{"compound": "SnSi11", "space_group": "P-4m2", "method": "PET-OMat-S (machine-learned potential)", "polycrystalline shear modulus in the Voigt-Reuss-Hill approximation [GPa]": 53.69, "polycrystalline Young's modulus (Hill) [GPa]": 131.8, "elastic constant C11 [GPa]": 160.9, "elastic constant C12 [GPa]": 28.29, "elastic constant C13 [GPa]": 52.21, "elastic constant C33 [GPa]": 137.3}
{"compound": "PtRu₃", "space_group": "Pm3̄m, cubic", "method": "MACE-MPA-0 (machine-learned potential)", "polycrystalline shear modulus in the Voigt-Reuss-Hill approximation [GPa]": 188.6, "polycrystalline Young's modulus (Hill) [GPa]": 473.4, "elastic constant C11 [GPa]": 500.9, "elastic constant C12 [GPa]": 232.7, "elastic constant C44 [GPa]": 237.0, "νH": 0.255}
{"compound": "MoSnCaO₆", "space_group": "P312, trigonal", "method": "MACE-MPA-0 (machine-learned potential)", "polycrystalline shear modulus in the Voigt-Reuss-Hill approximation [GPa]": 42.97, "polycrystalline Young's modulus (Hill) [GPa]": 112.0, "elastic constant C11 [GPa]": 218.6, "elastic constant C12 [GPa]": 111.1, "elastic constant C13 [GPa]": 53.70, "elastic constant C33 [GPa]": 91.89}
{"compound": "Ga₆PAs₅", "space_group": "P3m1, trigonal", "method": "PET-OMAD-S+D3(BJ) (machine-learned potential)", "polycrystalline shear modulus in the Voigt-Reuss-Hill approximation [GPa]": 39.25, "polycrystalline Young's modulus (Hill) [GPa]": 99.65, "elastic constant C11 [GPa]": 129.7, "elastic constant C12 [GPa]": 54.05, "elastic constant C13 [GPa]": 31.67, "elastic constant C33 [GPa]": 154.1}
{"compound": "SnAgNi₂", "space_group": "Fm3̄m, cubic", "method": "MACE-MPA-0 (machine-learned potential)", "polycrystalline shear modulus in the Voigt-Reuss-Hill approximation [GPa]": 31.29, "polycrystalline Young's modulus (Hill) [GPa]": 86.98, "elastic constant C11 [GPa]": 142.2, "elastic constant C12 [GPa]": 126.2, "elastic constant C44 [GPa]": 70.41, "νH": 0.390}
{"compound": "B2 AuMg", "space_group": "Pm3̄m, cubic", "method": "PET-OMat-S (machine-learned potential)", "polycrystalline shear modulus in the Voigt-Reuss-Hill approximation [GPa]": 32.49, "polycrystalline Young's modulus (Hill) [GPa]": 85.94, "elastic constant C11 [GPa]": 104.8, "elastic constant C12 [GPa]": 68.62, "elastic constant C44 [GPa]": 48.05, "νH": 0.323}
{"compound": "Sn2SeS3", "space_group": "R-3m", "method": "r²SCAN", "polycrystalline shear modulus in the Voigt-Reuss-Hill approximation [GPa]": 28.12, "polycrystalline Young's modulus (Hill) [GPa]": 69.33, "elastic constant C11 [GPa]": 82.64, "elastic constant C12 [GPa]": 23.54, "elastic constant C13 [GPa]": 20.55}
{"compound": "cubic PbTiO3", "space_group": "Pm-3m", "lab value": "C11 = 234 GPa (cubic paraelectric, 783 K), C44 = 62 GPa (cubic paraelectric, 783 K); PbTiO3 (P4mm): Young's modulus = 81 GPa (298 K)", "method": "PBEsol", "polycrystalline shear modulus in the Voigt-Reuss-Hill approximation [GPa]": 98.79, "polycrystalline Young's modulus (Hill) [GPa]": 252.8, "elastic constant C11 [GPa]": 321.4, "elastic constant C12 [GPa]": 126.2, "elastic constant C44 [GPa]": 99.60}
{"compound": "V", "space_group": "Im-3m", "lab value": "shear modulus = 47.1 GPa, Young's modulus = 136 GPa, Poisson's ratio = 0.35 (bcc), longitudinal speed of sound = 6023 m/s (293 K), transverse speed of sound = 2.78 km/s (bcc), Debye temperature = 380 K (compiled low-temperature limit)", "method": "PBEsol", "remark": "doubtful", "polycrystalline shear modulus in the Voigt-Reuss-Hill approximation [GPa]": 39.52, "polycrystalline Young's modulus (Hill) [GPa]": 111.2, "νH": 0.407, "longitudinal wave speed cL in a polycrystal [km s⁻¹]": 6.210, "transverse elastic wave velocity in the polycrystal [km s⁻¹]": 2.459, "Debye temperature from elastic wave velocities [K]": 353.3}
{"compound": "ZrHf₃Se₅Te₃", "space_group": "Pm, monoclinic", "method": "PET-MAD-S 1.6+D3(BJ) (machine-learned potential)", "polycrystalline shear modulus in the Voigt-Reuss-Hill approximation [GPa]": 20.66, "polycrystalline Young's modulus (Hill) [GPa]": 50.42, "νH": 0.220}
{"compound": "WNbSi₄", "space_group": "Amm2, orthorhombic", "method": "PET-OMat-S (machine-learned potential)", "polycrystalline shear modulus in the Voigt-Reuss-Hill approximation [GPa]": 71.84, "polycrystalline Young's modulus (Hill) [GPa]": 189.2}
{"compound": "HZO", "space_group": "I4̄m2, tetragonal", "method": "PBE", "polycrystalline shear modulus in the Voigt-Reuss-Hill approximation [GPa]": 41.99, "polycrystalline Young's modulus (Hill) [GPa]": 116.9, "elastic constant C11 [GPa]": 330.4, "elastic constant C12 [GPa]": 104.2, "elastic constant C13 [GPa]": 138.5}
{"compound": "parascandolaite (potassium magnesium fluoride)", "lab value": "shear modulus = 48.8 GPa, C11 = 138 GPa, C12 = 44.1 GPa (298 K, ultrasonic pulse superposition), C44 = 49.83 GPa", "method": "PBEsol", "polycrystalline shear modulus in the Voigt-Reuss-Hill approximation [GPa]": 45.73, "polycrystalline Young's modulus (Hill) [GPa]": 113.0, "elastic constant C11 [GPa]": 135.1, "elastic constant C12 [GPa]": 39.40, "elastic constant C44 [GPa]": 44.39}
{"compound": "Al6N5P", "space_group": "Cm", "method": "SevenNet-0 (machine-learned potential)", "polycrystalline shear modulus in the Voigt-Reuss-Hill approximation [GPa]": 68.45, "polycrystalline Young's modulus (Hill) [GPa]": 178.6}
{"compound": "Ta₄BC", "space_group": "P4/nbm, tetragonal", "method": "PET-OMAD-S (machine-learned potential)", "polycrystalline shear modulus in the Voigt-Reuss-Hill approximation [GPa]": 146.2, "polycrystalline Young's modulus (Hill) [GPa]": 368.8, "ω_max(Γ) of the simulation cell [1/cm]": 574.3, "relative energy vs. I422 ordering [meV per atom]": -1.326, "νH": 0.261, "longitudinal wave speed cL in a polycrystal [km s⁻¹]": 5.336}
{"compound": "GaSc₃Y₄N₈", "space_group": "P2/m, monoclinic", "method": "PET-OMat-S (machine-learned potential)", "polycrystalline shear modulus in the Voigt-Reuss-Hill approximation [GPa]": 101.3, "polycrystalline Young's modulus (Hill) [GPa]": 252.1, "νH": 0.244, "longitudinal wave speed cL in a polycrystal [km s⁻¹]": 7.453, "transverse elastic wave velocity in the polycrystal [km s⁻¹]": 4.338, "Debye temperature from elastic wave velocities [K]": 610.0}
{"compound": "AuCuSn2", "space_group": "P-3m1", "method": "PET-OMat-S (machine-learned potential)", "polycrystalline shear modulus in the Voigt-Reuss-Hill approximation [GPa]": 22.98, "polycrystalline Young's modulus (Hill) [GPa]": 62.12, "elastic constant C11 [GPa]": 92.99, "elastic constant C12 [GPa]": 60.28, "elastic constant C13 [GPa]": 50.40, "elastic constant C33 [GPa]": 122.8}
{"compound": "boron nitride", "space_group": "Fm3̄m, cubic", "lab value": "BN (cubic (c-BN), F-43m): shear modulus = 405 GPa; BN (phase not stated): Young's modulus = 83 GPa (ceramic, hot pressed, about 5% porosity)", "method": "WC", "polycrystalline shear modulus in the Voigt-Reuss-Hill approximation [GPa]": 345.1, "polycrystalline Young's modulus (Hill) [GPa]": 796.6, "elastic constant C11 [GPa]": 566.9, "elastic constant C12 [GPa]": 292.7, "elastic constant C44 [GPa]": 628.4}
{"compound": "W₂InCuO₈", "space_group": "P2, monoclinic", "method": "PBE", "polycrystalline shear modulus in the Voigt-Reuss-Hill approximation [GPa]": 44.06, "polycrystalline Young's modulus (Hill) [GPa]": 118.2, "νH": 0.341, "longitudinal wave speed cL in a polycrystal [km s⁻¹]": 4.867, "transverse elastic wave velocity in the polycrystal [km s⁻¹]": 2.392}
{"compound": "AlFeBi₂O₆", "space_group": "R3, rhombohedral", "method": "MACE-MPA-0 (machine-learned potential)", "polycrystalline shear modulus in the Voigt-Reuss-Hill approximation [GPa]": 48.38, "polycrystalline Young's modulus (Hill) [GPa]": 125.8, "elastic constant C11 [GPa]": 220.6, "elastic constant C12 [GPa]": 106.3, "elastic constant C13 [GPa]": 38.16, "elastic constant C33 [GPa]": 164.8}
{"compound": "rutile hafnia", "space_group": "P4₂/mnm, tetragonal", "lab value": "HfO2 (P21/c): shear modulus = 109.2 GPa (powder, sonic resonance at room temperature), Young's modulus = 283.6 GPa (powder, sonic resonance at room temperature)", "method": "PBEsol", "polycrystalline shear modulus in the Voigt-Reuss-Hill approximation [GPa]": 104.2, "polycrystalline Young's modulus (Hill) [GPa]": 271.7, "elastic constant C11 [GPa]": 282.8, "elastic constant C12 [GPa]": 209.3, "elastic constant C13 [GPa]": 159.0}
{"compound": "Ba2HfPbO6", "space_group": "P4/mmm", "method": "SevenNet-l3i5 (machine-learned potential)", "polycrystalline shear modulus in the Voigt-Reuss-Hill approximation [GPa]": 77.14, "polycrystalline Young's modulus (Hill) [GPa]": 192.3, "elastic constant C11 [GPa]": 247.3, "elastic constant C12 [GPa]": 70.57, "elastic constant C13 [GPa]": 66.44, "elastic constant C33 [GPa]": 237.3}
{"compound": "lithium orthogermanate", "space_group": "P1̄, triclinic", "method": "MACE-MPA-0 (machine-learned potential)", "polycrystalline shear modulus in the Voigt-Reuss-Hill approximation [GPa]": 44.36, "polycrystalline Young's modulus (Hill) [GPa]": 110.8, "νH": 0.249, "longitudinal wave speed cL in a polycrystal [km s⁻¹]": 6.718, "transverse elastic wave velocity in the polycrystal [km s⁻¹]": 3.885, "Debye temperature from elastic wave velocities [K]": 589.7}
{"compound": "MoTiC", "space_group": "P3m1, trigonal", "method": "MACE-MPA-0 (machine-learned potential)", "polycrystalline shear modulus in the Voigt-Reuss-Hill approximation [GPa]": 79.62, "polycrystalline Young's modulus (Hill) [GPa]": 217.4, "elastic constant C11 [GPa]": 456.6, "elastic constant C12 [GPa]": 189.3, "elastic constant C13 [GPa]": 168.7, "elastic constant C33 [GPa]": 455.8}
{"compound": "rock-salt scandium nitride", "system": "on the lattice of HfN", "method": "PET-OMAD-S (machine-learned potential)", "polycrystalline shear modulus in the Voigt-Reuss-Hill approximation [GPa]": 156.9, "polycrystalline Young's modulus (Hill) [GPa]": 368.1, "elastic constant C11 [GPa]": 379.9, "elastic constant C12 [GPa]": 91.57, "elastic constant C44 [GPa]": 166.0, "νH": 0.173}
{"compound": "As₂AlNP₂", "space_group": "P3m1, trigonal", "method": "MACE-MPA-0 (machine-learned potential)", "remark": "doubtful: it relaxed to a cell whose proportions differ from the given one's by over 8%", "polycrystalline shear modulus in the Voigt-Reuss-Hill approximation [GPa]": 10.58, "polycrystalline Young's modulus (Hill) [GPa]": 29.21, "elastic constant C11 [GPa]": 87.63, "elastic constant C12 [GPa]": 61.06, "elastic constant C13 [GPa]": 11.41, "elastic constant C33 [GPa]": 54.76}
{"compound": "CdNa₆I₈", "space_group": "Fm3̄m, cubic", "method": "r2SCAN+D3(BJ)", "polycrystalline shear modulus in the Voigt-Reuss-Hill approximation [GPa]": 9.96, "polycrystalline Young's modulus (Hill) [GPa]": 24.87, "elastic constant C11 [GPa]": 34.77, "elastic constant C12 [GPa]": 7.35, "elastic constant C44 [GPa]": 8.02}
{"compound": "PtPd", "space_group": "P4/mmm, tetragonal", "system": "on the lattice of PdNi", "method": "EAM (force field)", "polycrystalline shear modulus in the Voigt-Reuss-Hill approximation [GPa]": 86.49, "polycrystalline Young's modulus (Hill) [GPa]": 242.7, "elastic constant C11 [GPa]": 549.7, "elastic constant C12 [GPa]": 315.1, "elastic constant C13 [GPa]": 393.4, "elastic constant C33 [GPa]": 453.1}
{"compound": "NiPtFeMn", "space_group": "Cmmm, orthorhombic", "method": "MACE-MPA-0 (machine-learned potential)", "polycrystalline shear modulus in the Voigt-Reuss-Hill approximation [GPa]": 71.92, "polycrystalline Young's modulus (Hill) [GPa]": 187.0, "νH": 0.300, "longitudinal wave speed cL in a polycrystal [km s⁻¹]": 4.666, "transverse elastic wave velocity in the polycrystal [km s⁻¹]": 2.495, "Debye temperature from elastic wave velocities [K]": 352.0}
{"compound": "WMoCuAl5", "space_group": "P4/mmm", "method": "EAM (force field)", "polycrystalline shear modulus in the Voigt-Reuss-Hill approximation [GPa]": 33.14, "polycrystalline Young's modulus (Hill) [GPa]": 89.28, "elastic constant C11 [GPa]": 128.0, "elastic constant C12 [GPa]": 97.84, "elastic constant C13 [GPa]": 79.32, "elastic constant C33 [GPa]": 113.5}
{"compound": "cubic cadmium selenide", "space_group": "F4̄3m, cubic", "lab value": "CdSe (F-43m): Young's modulus = 53 GPa (film, on GaSb (211)B substrate, nanoindentation); CdSe (P63mc): shear modulus = 15.3 GPa", "method": "PBEsol", "polycrystalline shear modulus in the Voigt-Reuss-Hill approximation [GPa]": 15.72, "polycrystalline Young's modulus (Hill) [GPa]": 42.90, "elastic constant C11 [GPa]": 64.70, "elastic constant C12 [GPa]": 46.80, "elastic constant C44 [GPa]": 22.92}
{"compound": "tungsten trisulfide", "space_group": "P6/mmm, hexagonal", "method": "PET-MAD-S 1.6 (machine-learned potential)", "polycrystalline shear modulus in the Voigt-Reuss-Hill approximation [GPa]": 39.69, "polycrystalline Young's modulus (Hill) [GPa]": 102.9, "elastic constant C11 [GPa]": 167.4, "elastic constant C12 [GPa]": 44.68, "elastic constant C13 [GPa]": 34.66, "elastic constant C33 [GPa]": 196.8}